First-principles data

crystal; space group; case; theory; remark; result; experiment
CaSnO3; Pnma; -; HSEsol; -; cell volume per atom 12.0 A^3/atom; volume = 12.42 Å³/atom (diffraction)
RbBO2 (rubidium metaborate); R-3c; -; B3LYP; -; "lattice constant a 13.269 Å; unit cell dimension c 8.076 Å"; a = 13.21, c = 7.78 Å
NbI5; P-1; on the r2SCAN+rVV10 structure; G0W0 from r2SCAN; -; theoretical bandgap energy 1.53 eV; NbI5 (phase not stated): band gap = 1.0 eV
CrC6O6; Pnma; -; LAK; -; ΔHf -0.74 eV/atom; -
Ru2VSi; Fm-3m; -; revPBE; -; cell volume per atom 13.2 A^3/atom; -
HgCl (dimercury dichloride); I4/mmm; -; BEEF-vdW; -; "lattice constant a 4.879 Å; unit cell dimension c 11.194 Å"; a = 4.46, c = 10.91 Å (HgCl type)
orthorhombic calcium dichloride; Pnnm; -; MACE-MPA-0 (a learned potential that was trained on PBE), at its own relaxed structure and not DFT's; in space group P4_2/mnm; cell volume per atom 29.2 A^3/atom; volume = 28.09 Å³/atom (diffraction)
rock-salt europium monosulfide; Fm-3m; -; r2SCAN; -; "orientation-averaged shear modulus G 41.0 GPa; Young's modulus (isotropic average) 98.4 GPa; Poisson's ratio (polycrystalline average) 0.200; stiffness matrix element C11 141 GPa; stiffness matrix element C12 11.2 GPa; stiffness matrix element C13 11.2 GPa"; C11 = 131 GPa (cubic, 77 K), C12 = 11 GPa (ultrasonic velocity)
MgS (magnesium sulphide); F-43m; structure from r2SCAN relaxation; LC-ωPBE; -; theoretical bandgap energy 9.53 eV; -
orthorhombic strontium zirconium oxide; Pnma; -; r2SCAN+D4; -; cell volume per atom 13.8 A^3/atom; volume = 13.79 Å³/atom (diffraction)
layered LiCoO2; R-3m; -; PBE+D3; -; ΔHf -1.56 eV/atom; formation enthalpy = -678.1 kJ/mol, or -1.757 eV/atom (powder, 298 K, high-temperature oxide melt drop solution calorimetry)
CsYTe3O8; R-3; -; RPBE; -; ΔHf -1.54 eV/atom; -
rhombohedral BiFeO3; R3c; -; vdW-DF-cx; -; site-resolved spin magnetic moment of Fe 3.44 μB; ordered moment = 4.11 μB (rhombohedrally distorted perovskite, single crystal, for Fe)
hcp terbium metal; P6_3/mmc; -; HSEsol; -; cell volume per atom 32.2 A^3/atom; volume = 32.13 Å³/atom (diffraction)
cadmoselite (cadmium(II) selenide); -; -; r2SCAN; -; "stiffness matrix element C33 81.3 GPa; stiffness matrix element C44 12.9 GPa; stiffness matrix element C66 14.3 GPa"; C33 = 83.6 GPa (single crystal, 298 K), C44 = 13.17 GPa (hexagonal, single crystal, constant electric field), C66 = 14.3 GPa (hexagonal, 298 K, ultrasound)
CrBr3 (chromium(III) bromide); R-3; -; RPBE; it relaxed far from the starting structure; theoretical direct gap Eg^dir 1.48 eV; optical gap = 1.68 eV (4.2 K, optical absorption)